Mg2Cd2SeTe3 (space group Amm2) / r2SCANh / calculated band gap: 2.2 eV
HfS3 (space group P21/m), +3% uniaxial strain along [100] / SCAN0 / calculated band gap: 2.8 eV; vs experiment: unstrained HfS3 (monoclinic P2_1/m, P21/m): band gap 2.45 eV (single crystal, UV-VIS absorption)
HgGe2O5 (space group P-1) / revPBE0 / calculated band gap: 3.4 eV
Ba4Zr3O10 (space group I4/mmm) / HSE06 / calculated band gap: 4.7 eV
NaCuMnSe2 (space group Cm), +1.6% biaxial strain parallel to (001), zero out-of-plane strain / HSE06 / calculated band gap: 1.7 eV
MnSe2 (space group R-3m) / HSE06 / calculated band gap: 0.0 eV
CaAt2 (space group P-3m1), +3% (0001) biaxial strain / CAM-B3LYP / calculated band gap: 6.3 eV
brannerite-type ZnV2O6, -3% (010) biaxial strain / PBEsol / calculated band gap: 2.0 eV; vs experiment: unstrained ZnV2O6 (C2/m): band gap 2.09 eV (powder, diffuse reflectance)
Pb4CdS3Se2 (space group I4/mmm) / TASK / calculated band gap: 1.3 eV
TiScBr6 (space group R-3) / r2SCAN+SOC (remark: doubtful: the run may have ended in a false, metastable or unconverged electronic or spin state) / calculated band gap: 0.0 eV
ordered Sn0.5Ge0.5Se0.125S0.125Te0.75 (space group P-1), -1.2% (001) biaxial strain / HSE06 / calculated band gap: 0.2 eV
UZnGa (space group P6_3/mmc) / HSE06 / calculated band gap: 0.0 eV
orthorhombic MgSiN2 (space group Pna21), +0.8% uniaxial strain along [001] / DD-RSH-CAM / calculated band gap: 6.4 eV; vs experiment: unstrained MgSiN2 (wurtzite-type superstructure, orthorhombic, Pna21): band gap 5.6 eV (powder, X-ray absorption and emission spectroscopy)
NaBaAgHfS4 (space group I-4) / PBEsol / calculated band gap: 1.8 eV
S (space group P2_1/c), +1% (010) biaxial strain / GW (G0W0@PBEsol) / calculated band gap: 3.5 eV; vs experiment: unstrained S (Fddd): band gap 2.6 eV (300 K)
CdHfF6 (space group P4/mmm), 67% unlike-species pairs, P4/mmm ordering / r2SCANh / calculated band gap: 6.2 eV